Calculated properties

In the lab, unstrained AlP (zincblende, F-43m) shows a smallest direct gap of 3.63 eV (at zone centre, extrapolated to 0 K).
Q: What does vdW-DF2 give for zinc-blende AlP (F4̄3m, no. 216) (+3% (111) biaxial strain, out-of-plane dimension fixed)?
A: The calculated min. direct gap is 2.396 eV.

Q: What does HSE06@PBE give for Sn₂K₂Se₅ (C2/c, no. 15)?
A: The calculated min. direct gap is 1.709 eV.

Q: What does WC give for an ultrathin sheet of BN (+0.75% equibiaxial in-plane strain)?
A: The calculated min. direct gap is 4.605 eV.

Q: What does HSE06@PBE give for PbGeO₃ (Cm, no. 8) ([100] axis strained uniaxially by +2%)?
A: The calculated min. direct gap is 1.213 eV.

Q: What does r2SCAN+rVV10 give for SnOS (P-4m2) (on the lattice of ZrOS)?
A: The calculated min. direct gap is 1.026 eV.

Q: What does r2SCAN give for Sn₃HfO₈ (Cmmm, no. 65)?
A: The calculated min. direct gap is 1.692 eV.

As measured, unstrained NbScO4 (monoclinic wolframite-type, P2/c) has a band gap of 4.8 eV (powder, UV-vis diffuse reflectance).
Q: What does PBEsol give for NbScO₄ (P4̄m2, no. 115) (with the lattice vectors of AlNbO₄)?
A: The calculated min. direct gap is 2.307 eV.

Task: estimate the GW (G0W0@PBE) result for WSTe (P6₃mc, no. 186).
Answer: calculated min. direct gap 1.884 eV

As measured, unstrained Sn3N4 (Fd-3m) has a band gap of 1.6 eV (powder, soft X-ray absorption and emission spectroscopy).
Task: estimate the PBEsol result for β-Sn₃N₄ (P6₃/m, no. 176) ([0001] axis strained uniaxially by -2%) (remark: doubtful: the gap is so narrow that the bands may be crossed or inverted).
Answer: calculated min. direct gap 0.113 eV

Q: What does HSE06@PBE give for In₂SeS (P6̄m2, no. 187)?
A: The calculated min. direct gap is 1.158 eV.

Task: estimate the HSE06@PBE result for PbAs₂S₄ (Pnma, no. 62) (external pressure of 2 GPa).
Answer: calculated min. direct gap 1.454 eV

Task: estimate the HSE06@PBE result for Ge2OF2 (C2/m).
Answer: calculated min. direct gap 4.302 eV

Task: estimate the HSE06 result for Al₄SbAs₃ (P4̄3m, no. 215) (uniaxially strained by +3% along [001], zero transverse strain).
Answer: calculated min. direct gap 1.331 eV

Task: estimate the PBE0@PBE result for GeSiC₂ (P6̄m2, no. 187) (under biaxial strain of +0.75% in the (0001) plane).
Answer: calculated min. direct gap 2.900 eV

Task: estimate the HSE06 result for W2S3Se (P2/m).
Answer: calculated min. direct gap 1.872 eV

Q: What does HSE06@PBE give for PbCsI₂Br (P4/mmm, no. 123) (external pressure of 1 GPa)?
A: The calculated min. direct gap is 1.404 eV.

Task: estimate the LDA+SOC result for InNaCl₄ (P3m1, no. 156).
Answer: calculated min. direct gap 0.659 eV

Task: estimate the AM05 result for Tl2SnGeCl6 (Pm).
Answer: calculated min. direct gap 2.614 eV

Task: estimate the vdW-DF-cx result for SnGeSeTe (R3m, no. 160) ([0001] axis strained uniaxially by +1%).
Answer: calculated min. direct gap 0.300 eV

Task: estimate the revPBE result for Sc2In3GaN6 (P4mm).
Answer: calculated min. direct gap 0.356 eV

Q: What does vdW-DF-cx give for Zr₃Si₃N₈ (P6̄, no. 174) (+1.6% (0001) biaxial strain, out-of-plane dimension fixed)?
A: The calculated min. direct gap is 2.037 eV.

Q: What does HSE06@PBE give for Sn₂LaLiO₆ (Pmm2, no. 25)?
A: The calculated min. direct gap is 3.994 eV.

Q: What does r2SCAN give for tetragonal TiPbO₃?
A: The calculated min. direct gap is 3.169 eV.

Q: What does PBE0 give for HfNiSi (F-43m) (+1.5% biaxial strain in the (001) plane)?
A: The calculated min. direct gap is 2.176 eV.

Task: estimate the HSE06 result for Nb₂AlScO₈ (C222, no. 21) (under biaxial strain of +3.6% in the (010) plane).
Answer: calculated min. direct gap 3.160 eV

Q: What does PBE give for NbAg₃Se₄ (P4̄3m, no. 215)?
A: The calculated min. direct gap is 1.724 eV.

Task: estimate the GW (G0W0@PBE) result for LiOH (P4/nmm, no. 129) ([110] axis strained uniaxially by -1.6%).
Answer: calculated min. direct gap 7.473 eV

Task: estimate the PBEsol+D3 result for MgAl2O4 spinel (Fd-3m) (-1.5% biaxial strain in the (001) plane, other dimensions held).
Answer: calculated min. direct gap 5.500 eV

Measurements on unstrained GaP (F-43m) find a smallest direct gap of 2.78 eV (298 K, at zone centre).
Q: What does GW (G0W0@PBE) give for zinc-blende GaP (F4̄3m, no. 216) (under biaxial strain of +0.8% in the (001) plane)?
A: The calculated min. direct gap is 2.304 eV.

Experimentally, unstrained Cu2O (Pn-3m) has a band gap of 2.17 eV (yellow exciton series).
Task: estimate the GW (G0W0@PBE) result for cuprite Cu₂O ([111] axis strained uniaxially by +1.5%).
Answer: calculated min. direct gap 1.224 eV

Task: estimate the TASK result for GaIn₃TeSe₃ (P3m1, no. 156).
Answer: calculated min. direct gap 1.281 eV

Task: estimate the LDA result for Ge₄SSeTe₂ (Pm, no. 6).
Answer: calculated min. direct gap 0.441 eV